When a slab model of the (101) surface of Co2Fe6N (~8 Å thick, indexed on the ordered crystal's axes, outermost Co replaced by Cu) is calculated with DFT-HSE06, the density of electronic states g(E) within roughly 0.2 eV on either side of the Fermi level is 0.219 states/eV per atom, the degree of spin polarisation around E_F is -1.14 % and the highest spin magnetic moment among all atomic sites is 3.110 μ_B. When CsCl-type NpAs is calculated with PBEsol+SOC, the magnetic moment is 1.78 Bohr magnetons per atom. We ran rVV10 on a two-dimensional (2D) nanosheet of CdAt2 [R-3m] (4-layer-thick film) and found that its calculated electronic band gap is 1.18 eV. When Ag3PS4 [Pmn2_1] is calculated with DFT-HSE06, the calculated electronic band gap is 2.28 eV. Experiment gives it a band gap of 2.43 eV (powder, diffuse reflectance).